Calculated properties

Hg3Se4Te2Zn3 (space group Cm), +1.6% biaxial strain in the (100) plane by r²SCAN → calculated band gap 0.2 eV
C4H5BrN2O (space group P-1), at 1 GPa by HSE06+D3(BJ) → calculated band gap 5.0 eV
Au2CO3 (space group P21/m) by HSE06+D3(BJ) → calculated band gap 1.5 eV
LaN4Sm3 (space group Pm-3m), -3.6% uniaxial strain along [110], other dimensions held by PBEsol → calculated band gap 0.0 eV
SrHfFe4Ge4 (space group C2/m) by LDA → calculated band gap 0.0 eV
Co2Pt (space group Cm) by LDA → calculated band gap 0.0 eV
6H-zinc(II) sulfide, -1.5% uniaxial strain along [11-20] by HSE06 (remark: doubtful: the cell may not be fully relaxed) → calculated band gap 3.3 eV [observed: unstrained ZnS (6H, P63mc): band gap = 3.84 eV]
LaMnO6Sb (space group P312) by PBEsol+U → calculated band gap 2.3 eV
AgFeClBr3 (space group P1) by HSE06 → calculated band gap 2.7 eV
HfTiVTe6 (space group P3m1) by optB88-vdW → calculated band gap 0.0 eV
C6Ta3Ti2W (space group P-3m1), +0.5% uniaxial strain along [11-20] by HSE06 → calculated band gap 0.0 eV
AsIn6P4Sb (space group P3m1), at 6 GPa by r²SCAN → calculated band gap 0.0 eV
AuBi2Cu2Ni3 (space group Amm2) by optPBE-vdW → calculated band gap 0.0 eV
guanajuatite (bismuth triselenide) by HSE06 → calculated band gap 1.5 eV [observed: Bi2Se3 (tetradymite, R-3m): band gap = 0.27 eV (298 K)]
strontium lanthanum gallate (space group I4mm) by WC → calculated band gap 3.3 eV
MgSe4TeZn4 (space group R3m) by HSE06 → calculated band gap 1.4 eV
In5SbSe9 (space group P31m) by SCAN+rVV10 → calculated band gap 0.4 eV
As5O14Sb3 (space group P-1) by HSE06 → calculated band gap 3.4 eV
Ag5F4I (space group I4/m), +2.25% biaxial strain in the (001) plane by M08-SO → calculated band gap 4.3 eV
C20H16Br2 (space group P-1), at 1.5 GPa by rVV10 → calculated band gap 2.7 eV
Hf3N6W (space group Cmc21) by HSE06 → calculated band gap 2.7 eV
AlIn6Sb7 (space group R3m) by GW (G₀W₀@r²SCAN) → calculated band gap 0.5 eV
Cl2O (space group I41/amd), at 0.5 GPa by LDA → calculated band gap 0.8 eV
monoclinic AgCNS, +2.25% shear strain between [100] and [010] by vdW-DF-cx → calculated band gap 2.5 eV [observed: AgCNS (C2/c): band gap = 3.4 eV (powder, nanostructure, diffuse reflectance)]